We ran DFT (PBEsol) on La₂NiO₄ (Fmmm, orthorhombic) and found that its volume is 13 Å³/atom. Experiment gives La2NiO4 (Cmce) a volume of 13.44 Å³/atom (diffraction).
When FeTaTe₄ (P6̄m2, hexagonal) is calculated with rev-vdW-DF2, the density is 8.230 g/cm³, the mean distance to the nearest neighbour is 2.706 Å, the lattice constant a is 3.631 Å, the lattice constant c is 13.21 Å and the mean distance from the Te site to its 3 nearest neighbours is 2.706 Å. In experiments on FeTaTe4 (α, C2/m), the density is 8.358 g/cm³ (single crystal, 295 K, single-crystal X-ray diffraction).
When AlGaP₂ (R3m, rhombohedral) is calculated with DFT (PBEsol), the lowest optical phonon at the zone centre (negative if imaginary) is 89.91 cm⁻¹.
When Pb2SnHf3O9 (P-3m1) is calculated with PBE+U, the computed band gap is 2.2 eV.
We ran rev-vdW-DF2 on HfMoSe₃Te (P3m1, trigonal) ((0001) biaxial strain, ε = +2%) and found that its volume is 24 Å³/atom.
When HfNiSi (F-43m) (-1.5% biaxial strain in the (001) plane) is calculated with DFT-LDA (remark: doubtful), the electron effective mass is 0.63 m_e.
When wurtzite GaN ((0001) biaxial strain, ε = -1.5%) is calculated with DFT (PBEsol), the lowest optical phonon at the zone centre (negative if imaginary) is 134.1 cm⁻¹, the mean electronic relative permittivity is 5.744 and the long-wavelength refractive index (mean over directions) is 2.397. As measured, unstrained GaN (P63mc) has a refractive index of 2.33. As measured, unstrained GaN (hexagonal, P63mc) has an electronic permittivity of 5.35 (298 K).
We ran MACE-MPA-0 (machine-learned potential) on an atomically thin sheet of Se₂Zr (-1.2% uniaxial strain along the shortest lattice vector) and found that its energy relative to the unstrained cell is 1.180 meV/atom and its uniaxial stress, positive in tension is -0.750 N/m.
When rutile HfO₂ (P4₂/mnm, tetragonal) ((001) in-plane biaxial strain of +2%, no out-of-plane cell relaxation) is calculated with DFT (PBE), the static dielectric constant is 36. In the lab, unstrained HfO2 (phase not stated) shows a static permittivity of 25 (298 K).
We ran optB88-vdW on TiFe3N (Pm-3m) and found that its magnetic moment is 0.3 μB/atom.
We ran DFT (PBE) on NbSSe (P6̄m2, hexagonal) and found that its density of states within about 0.2 eV of the Fermi level is 0.895 states/eV per atom.
We ran PBE+D3(BJ) on MoS₈Sn₂Ta (Pmm2, orthorhombic) ((010) biaxial strain, ε = +1%) and found that its volume is 21 Å³/atom.
When LaNaO₆Pb₂ (I4̄2m, tetragonal) is calculated with mBJ, the computed smallest direct gap is 0.709 eV.
We ran CHGNet 0.3.0 (machine-learned potential) on Mg₄Pb₄S₇Se (Cm, monoclinic) ((100) biaxial strain, ε = -1%) (remark: doubtful: it relaxed to a cell whose proportions differ from the given one's by over 8%) and found that its energy relative to the unstrained cell is 0.270 meV/atom and its mean in-plane stress, positive in tension is -0.150 GPa.
When Co₂Ta (Fd3̄m, cubic) ((111) biaxial strain, ε = -1%) is calculated with DFT (PBEsol), the lattice constant a is 6.608 Å, the density is 13.76 g/cm³, the mean distance to the nearest neighbour is 2.462 Å, the shortest distance from Ta to its first shell of neighbours is 2.727 Å and the longest distance from Ta to its first shell of neighbours is 2.874 Å. Experimentally, unstrained Co2Ta (C15, Fd-3m) has a = 6.752 Å. Experimentally, unstrained Co2Ta (α, MgZn2 type, P63/mmc) has a density of 12.73 g/cm³ (X-ray density, X-ray diffraction).
When hexagonal diamond Sn is calculated with optB86b-vdW, the volume is 36 Å³/atom. As measured, Sn (I41/amd) has a volume of 27.05 Å³/atom (diffraction).
We ran DFT-LDA on Cu₂N₂Zr (P3̄m1, trigonal) (remark: doubtful) and found that its density of states within about 0.2 eV of the Fermi level is 0.019 states/eV per atom.
We ran DFT (r2SCAN) on Al₄As₃Sb (P4̄3m, cubic) ((001) biaxial strain, ε = -0.75%) (remark: without LO-TO splitting) and found that its highest zone-center phonon is 396 cm-1.
We ran PET-OMat-S (machine-learned potential) on corundum (Al₂O₃) and found that its volume is 9 Å³/atom. As measured, it has a volume of 8.47 Å³/atom (diffraction).
We ran DFT (r2SCAN) on C₆Hf₂Ta₃W (Cm, monoclinic) and found that its density of states within about 0.4 eV of the Fermi level is 0.301 states/eV per atom.
When MgS₂Sn (P4/mmm, tetragonal) is calculated with DFT (PBEsol) (remark: without LO-TO splitting), the highest zone-center phonon is 184 cm-1.
We ran DFT (PBE) on Re2MoO9 (I4/mmm) (I4/mmm order with 56% unlike pairs) and found that its volume is 14 Å³/atom.
When AgInV2O6 (P4/mmm) is calculated with rSCAN (remark: doubtful: it includes the strain energy of another functional's geometry), the formation energy is -1.8 eV/atom.
We ran r2SCAN+D3(BJ) on S₃SeSnW (P3m1, trigonal) ((0001) biaxial strain, ε = -1%) and found that its lattice constant a is 3.368 Å, its lattice constant c is 12.45 Å, its density is 6.483 g/cm³, its mean distance to the nearest neighbour is 2.508 Å, its shortest distance from Sn to its first shell of neighbours is 2.533 Å and its longest distance from Sn to its first shell of neighbours is 2.538 Å.
We ran hybrid DFT (HSE06) on LaBO3 (Pnma) (at 6 GPa) and found that its computed band gap is 6.9 eV.
When CrTaTe₄ (P2/m, monoclinic) is calculated with LDA (VWN), the magnetic moment is 0.4 μB/atom.
We ran DFT (PBE) on AgAsMn (P4/nmm, tetragonal) and found that its volume is 17 Å³/atom.
When As₅In₆Sb (P3m1, trigonal) is calculated with r2SCAN+D3(BJ) (remark: doubtful: it includes the strain energy of another functional's geometry), the formation energy is -0.3 eV/atom.
We ran HSE06@PBE on Ge2Si (P3m1) (+1.5% biaxial strain in the (0001) plane) and found that its computed smallest direct gap is 0.934 eV.
When Ge₃NbSi₃W₂ (I4mm, tetragonal) is calculated with MS2, the density of states within about 0.2 eV of the Fermi level is 0.245 states/eV per atom.
When InAlBi2 (Pmmm) is calculated with PET-MAD-S 1.6 (machine-learned potential) (remark: without LO-TO splitting), the highest zone-center phonon is 151 cm-1.
When Mg₂O₆SiTi (R3, rhombohedral) ((101̄0) biaxial strain, ε = +0.8%) is calculated with PET-MAD-S 1.6 (machine-learned potential), the volume is 10 Å³/atom.